Calculated properties

At the DFT-LDA level, InGaPAs (P-4m2, tetragonal) shows a volume per atom of 23.5 A^3/atom.
At the DFT-LDA level, Ge2Bi2Te5 (Cm, monoclinic) shows a calculated VBM–CBM gap of 0.15 eV.
At the DFT (PBEsol) level, D022 TiAl3 shows a N(E) within ~0.2 eV of EF of 0.431 states/eV per atom, an average vF of 4.635 10⁵ m/s, a Drude ħω_p (rms average over x, y and z) of 4.241 eV, a ħω_p,ab of 4.368 eV, a bare c-axis plasma frequency ωp,c of 3.976 eV and a direction-averaged ρλ of 14.44 10⁻¹⁶ Ω m².
According to DFT (PBE), Al2PAs (R3m, rhombohedral) (-0.75% uniaxial strain along [11-20]) has a calculated direct gap Eg,dir of 2.095 eV.
At the PW91 level, PdAu (R-3m, rhombohedral) (+1% biaxial strain in the (0001) plane) shows a N(E) within ~0.2 eV of EF of 0.632 states/eV per atom and an average vF of 5.116 10⁵ m/s.
Measurements on LiO (P63/mmc) find a highest zone-centre phonon of 788 cm⁻¹ (powder, Raman). According to DFT (PBE), hexagonal LiO (P6_3/mmc, hexagonal) (remark: without LO-TO splitting) has a highest-frequency Γ mode without LO–TO splitting of 799 1/cm.
At the GFN1-xTB (tight binding) level, Ti4C3N (Pm-3m, cubic) (-1.6% biaxial strain in the (001) plane) shows a volume per atom of 9.5 A^3/atom.
At the DFT-LDA level, L10 NiCu shows an average vF of 2.967 10⁵ m/s.
According to rev-vdW-DF2, HfTe2 (P6_3/mmc, hexagonal) has a volume per atom of 30.2 A^3/atom.
At the MACE-MPA-0 (machine-learned potential) level, Fe (I4/mmm, tetragonal) (+2% biaxial strain in the (001) plane, other dimensions held) (remark: doubtful) shows a strain energy per atom of 2.035 meV/atom and a half-trace of the in-plane stress tensor (compression negative) of 1.123 GPa.
According to PET-MAD-S 1.6 (machine-learned potential), HfZr5N6 (P-6m2, hexagonal) (+1.2% biaxial strain in the (10-10) plane) has a volume per atom of 12.2 A^3/atom.
According to DFT-LDA, TaSiC2 (P6_3mc, hexagonal) has a ΔHf of 0.10 eV/atom.